First-principles data

formula	symmetry	system	theory	remark	result	lab value
C16 Al2Cu	-	-	r²SCAN	-	c-axis resistivity scaling figure of merit (ρ0λ) 6.906 10⁻¹⁶ Ω m²	-
cubic ZrAuCuSn	F-43m	-	HSE06	-	theoretical energy band gap 0.00 eV	-
cubic Sc6Ga2O	Fm-3m	-	MACE-MPA-0 (machine-learned potential)	-	average volume per atom 18.8 Å³/atom	-
monoclinic Sn3Pb3S2Se4	C2	+1% biaxial strain in the (010) plane, other dimensions held	PET-OMat-S (machine-learned potential)	-	lowest ω_opt(Γ) (< 0 if imaginary) -40.69 cm⁻¹	-
tetragonal Li2HgBr4	I-42m	at 0.5 GPa	PET-OMAD-S+D3(BJ) (machine-learned potential)	-	average volume per atom 25.4 Å³/atom	-
BePbZn2S4	I-42m	-	SCAN	doubtful: it includes the strain energy of another functional's geometry	formation energy per atom -0.82 eV atom⁻¹	-
orthorhombic MgAl2O4	Imma	-	PBEsol	-	average volume per atom 9.3 Å³/atom	MgAl2O4 (Fd-3m): volume = 9.45 Å³/atom (diffraction)
Pd2Ag2Zn	I4/mmm	-	PET-OMat-S (machine-learned potential)	-	lowest ω_opt(Γ) (< 0 if imaginary) 83.76 cm⁻¹	-
YSbOS2	P4/nmm	on the lattice of BiSbOS2	HSE06+D3(BJ)	-	theoretical energy band gap 0.24 eV	-
hexagonal TiHf4AlC2	P-6m2	-	PBEsol	without LO-TO splitting	highest optical phonon frequency at Γ 595 cm⁻¹	-
SrYPt2Zn2	P-3m1	-	HSE06	-	average volume per atom 22.3 Å³/atom	-
rhombohedral KBrCl2	R-3m	+1.5% shear strain between [1-100] and [0001]	PBEsol	-	static dielectric constant ε0 6.0	-
1T-SnSe2	-	+1.5% biaxial strain in the (0001) plane	r²SCAN+D3(BJ)	-	out-of-plane strain ε⊥ for the (0001) orientation -1.429 %	-
orthorhombic HfGe2	Cmcm	-4.5% biaxial strain in the (010) plane	LDA	-	average volume per atom 16.2 Å³/atom	unstrained HfGe2 (Cmcm): volume = 18.03 Å³/atom (diffraction)
HfTe2	C2/m	-	HSE06+D3(BJ)	-	D(E) averaged from about 0.4 eV below to about 0.4 eV above EF 0.132 states/eV per atom	-
trigonal MgMn2P2	P-3m1	-	HSEsol	doubtful	bulk modulus B 70 GPa	-
Na4GaCl5	C2/m	-	r²SCAN+rVV10	-	formation energy per atom -1.85 eV atom⁻¹	-
ZnZrO3	R-3	-	r²SCAN	-	static dielectric constant ε0 21.7	-
AuBe5-type ZrNi5	F-43m	-	PBEsol	without LO-TO splitting	highest optical phonon frequency at Γ 415 cm⁻¹	-
Ge2N2O	Cmc21	+2% uniaxial strain along [010]	BLYP	-	strain energy Es 2.293 meV/atom; uniaxial tensile stress (negative in compression) 2.402 GPa	-
Mo2ZrCN2	P3m1	-	PET-MAD-S 1.6 (machine-learned potential)	without LO-TO splitting	highest optical phonon frequency at Γ 631 cm⁻¹	-
MgNiCuSn	F-43m	-	r²SCAN	-	D(E) averaged from about 0.2 eV below to about 0.2 eV above EF 0.284 states/eV per atom; Fermi-surface average of vF 9.204 10⁵ m/s; orientationally averaged unscreened plasma frequency 6.520 eV; direction-averaged resistivity scaling figure of merit (ρ0λ) 10.83 10⁻¹⁶ Ω m²	-
Sc3HfAl8	P3m1	-	AM05	-	D(E) averaged from about 0.4 eV below to about 0.4 eV above EF 0.542 states/eV per atom	-
cubic TiRuAl2	F-43m	at 4 GPa	PET-OMat-S (machine-learned potential)	-	average volume per atom 14.2 Å³/atom	-